Computed values

Within DFT (PBEsol), tetragonal Ni2Pd2GeSi (P4mm, #99) (superlattice with a 1 + 1 repeat) is found to have a formation energy from the elements of -0.4 eV/atom.
Within HSE06 hybrid DFT, rhombohedral Cu3Ag3In2 (R-3m, #166) (superlattice with a 1 + 1 repeat) is found to have a calculated band gap of 0.0 eV.
Within DFT (PBEsol), monoclinic Ba2CaMgCd2Sb2As2 (Cm, #8) is found to have a V/N of 29 Å³ per atom.
monoclinic Pb2Mg2Sn2Te3Se3 (Pm, #6) (superlattice with a 1 + 1 repeat) was studied in rMS-RPBEl (remark: doubtful: the gap is so narrow that the bands may be inverted), where its directional harmonic mean hole mass ⟨1/m_h*⟩⁻¹ equals 0.379 mₑ.
Within HSE06 hybrid DFT, Cu2AlInBr8 (C2) (2 + 2 superlattice) is found to have a formation energy from the elements of -1.0 eV/atom.
Within DFT-LDA, hexagonal MnCrB4 (P6/mmm, #191) (superlattice with a 2 + 2 repeat) is found to have a magnetization M of 0.2 μB/atom.
Within DFT (PBEsol), HfZrB4 (P6/mmm) (1 + 1 superlattice) is found to have an elastic modulus C33 of 462.9 GPa, an elastic modulus C44 of 271.1 GPa, a Hill-averaged Poisson ratio of 0.132, a longitudinal sound speed in the polycrystalline material of 8.205 km/s, a polycrystalline shear wave velocity of 5.342 km/s and an elastic Debye temperature θ_D of 812.0 K.
rhombohedral Ta3Ti3Ge2 (R-3, #148) (superlattice with a 2 + 2 repeat) was studied in SCAN+rVV10 (remark: doubtful: it includes the strain energy of another functional's geometry), where its formation energy from the elements equals -0.4 eV/atom.
Within DFT (PBEsol), MoPt2-type VPt2 (Immm) is found to have an incompressibility of 279 GPa.
Fe3AlSiGe (Pmma) (2 + 2 superlattice) was studied in r2SCAN meta-GGA, where its calculated band gap equals 0.0 eV.
Within DFT-LDA, MnCoSi (P63/mmc) is found to have a density of states N(E) averaged over approximately E_F ± 0.4 eV of 0.855 states/eV per atom, a spin polarisation of the electronic states near the Fermi level of -19.66 %, a largest local magnetic moment (spin contribution) of 1.909 μ_B, a magnetocrystalline anisotropy K per atom (K > 0 for an easy axis) of -0.024 meV atom⁻¹, a magnetocrystalline anisotropy energy density (positive for an easy axis) of -0.371 MJ/m³ and an orbital magnetic moment of the most magnetic element of 0.015 μ_B. Experimentally, MnCoSi (Pnma) has an ordered moment of 2.2 μB (powder, for Mn, neutron diffraction).
AuIn (Pnma) was studied in DFT (PBEsol), where its formation energy from the elements equals -0.2 eV/atom. Experimentally, AuIn (phase not stated) has a formation enthalpy of -10.8 kcal/mol (298.15 K).